Calculated properties

Nb3Au (Pm-3n), -1% uniaxial strain along [111] by r²SCAN -> mean atomic volume 17.7 Å³/atom [measured: unstrained Nb3Au (Pm-3n): volume = 17.56 Å³/atom (diffraction)]
Ba2TiNbO6 (P4/mmm), at 5 GPa by GGA-PBEsol (remark: without LO-TO splitting) -> highest-frequency Γ mode without LO–TO splitting 634 cm⁻¹
trigonal In4Ga4S3Se5 (P3m1) by RPBE+D3 -> harmonic mean of the directional hole effective masses 0.279 m₀
TiSnS4 (Imma), +1% uniaxial strain along [001] by GGA-PBE -> E(ε) − E(0) 0.250 meV per atom, longitudinal stress in uniaxial tension (+) or compression (−) 0.432 GPa
HfSiN2O (Cc) by DFT-LDA (remark: doubtful) -> harmonic mean of the directional hole effective masses 1.843 m₀
MoSSe, atomically thin sheet, isotropic in-plane strain of +1% by GGA-PBEsol -> E(ε) − E(0) 2.616 meV per atom, mean in-plane stress (σxx + σyy)/2 (negative in compression) 1.525 N/m
TaMoB4 (Pmmm) by GGA-PBEsol -> formation energy -0.53 eV/atom
monoclinic YGaAl2N4 (C2/m), uniaxial [100] strain of +1%, laterally clamped by r²SCAN -> average nearest-neighbor distance 2.056 Å, d_min(Al–first shell) 1.975 Å, distance from aluminum to the furthest atom in its first coordination sphere 2.254 Å
monoclinic Ta6WC7 (C2/m) by PBEsol+SOC -> density of states N(E) averaged over approximately EF ± 0.4 eV 0.351 states/eV per atom
Ge3C (P3m1) by SCAN -> density of states N(E) averaged over approximately EF ± 0.2 eV 0.165 states/eV per atom, mean Fermi velocity ⟨vF⟩ 4.486 10⁵ m/s
tetragonal SrBaTi2O6 (P4/mmm) by GGA-PBEsol -> formation energy -3.25 eV/atom
Ta4OsFe2Ir (R-3m) by GGA-PBEsol -> lattice constant a 4.404 Å, c lattice constant 21.57 Å, calculated density 16.75 g/cm3, average nearest-neighbor distance 2.683 Å, d_min(Os–first shell) 2.672 Å, distance from osmium to the furthest atom in its first coordination sphere 2.690 Å
trigonal CuMnCrF6 (P-31c) by r²SCAN -> magnetic moment per atom 0.89 Bohr magnetons per atom
Y3O4Cl (P4/mmm) by HSE06@PBE -> computed band gap 3.12 eV
GaTa (Cmmm) by revPBE -> density of states N(E) averaged over approximately EF ± 0.4 eV 0.434 states/eV per atom
monoclinic HfW2N3 (P2/m), pressure: 2.5 GPa by r²SCAN -> density of states N(E) averaged over approximately EF ± 0.4 eV 0.512 states/eV per atom
rhombohedral GeSc2Te4 (R-3m) by rev-vdW-DF2 -> density of states N(E) averaged over approximately EF ± 0.2 eV 1.032 states/eV per atom
monoclinic CoNi3SiPb3 (Pm), keeping the CoNi3SiGe3 lattice by GGA-PBE -> computed band gap 0.00 eV
SmSI-type HfNCl by optB88-vdW -> electron effective mass 0.95 m₀
MnP-type FeP (Pnma), +1% biaxial strain in the (010) plane by GGA-PBEsol -> computed band gap 0.00 eV
rhombohedral CdGeN2 (R3m), +2% (0001) biaxial strain by GGA-PBE -> density of states N(E) averaged over approximately EF ± 0.2 eV 0.144 states/eV per atom, E(ε) − E(0) 6.421 meV per atom, mean in-plane stress σ∥ (positive = tensile) 3.640 GPa
AlIn3N4 (Cm) by DFT-LDA -> electron effective mass 0.08 m₀
orthorhombic TlFeSi2O6 (C222) by PBE+U -> largest on-site spin moment 4.250 μ_B
SnSi2 (I-4m2), -2.25% biaxial strain in the (001) plane, other dimensions held by DFT-LDA -> E(ε) − E(0) 13.78 meV per atom, mean in-plane stress σ∥ (positive = tensile) -4.362 GPa